First-principles data

## 2-CN-substituted Mg-based ZIF with N at ring positions 4 and 5
Our DFT code (rVV10) results
refractive index: 1.260
density: 0.761 g/cm³

## γ-CuBr (space group F-43m)
r2SCAN+D4 results
magnetic moment: 0.00 μB/atom

## DyNi2Ge2 (space group I4/mmm, #139)
DFT-r2SCAN results
density: 8.92 g/cm³
energy above competing phases: -61 meV/atom
states at Fermi level: 0.61 per eV per atom

## Sc2(HPO3)3 (space group P6_3/m, #176)
GW (G0W0@r2SCAN) results
computed band gap: 8.66 eV

## VNi(100) slab (space group P4/mmm, #123), no spin
DFT-PBE results
surface energy: 2.81 J/m2

## Ac3Pd2As2 (space group R-3m, #166)
DFT-r2SCAN results
formation energy: -1.34 eV/atom

## La2In (space group P6_3/mmc, #194), no spin
r2SCAN+rVV10 results
formation energy: -0.48 eV/atom

## YMgIn (space group P-62m)
DFT-PBE results
formation energy: -0.43 eV/atom

## CsSc5AlTe2 (space group P4/mmm, #123)
DFT-PBE results
magnetic moment: 0.24 μB/atom

## Pt2BiSb (space group P-6m2, #187)
DFT-r2SCAN results
density: 13.61 g/cm³
energy above competing phases: 22 meV/atom
cohesive energy: 4.39 eV/atom
states at Fermi level: 0.46 per eV per atom

## PdF4 (space group I4_1md, #109)
DFT-r2SCAN results
formation energy: -1.36 eV/atom

## sphalerite-type CdTe
the study of doping limits (r2SCAN+rVV10, against HSE06's band edges) results
p-type doping limit above the valence-band top: -0.26 eV
n-type doping limit below the conduction-band bottom: -0.30 eV

## Tl3TaSe4 (space group I-43m, #217)
DFT-HSE06 results
computed least direct gap: 2.78 eV

## SnSe, doped with 10^20.4 cm⁻³ Na, grown at 700 °C with anion share 0.7
VASP (PBEsol with hybrid band edges) results
remark: in holes, at the solubility limit
log10 of the doping limit per cm³: 20.33

## Mg in Al30In6N36
HSE06 with charge correction, and PBE+U band edges corrected to HSE06 results
luminescence energy: 2.85 eV

## HfSiTe (space group P4/nmm, #129)
r2SCAN+rVV10 results
volume: 22.1 Å³/atom
measured: volume 21.84 Å³/atom (diffraction)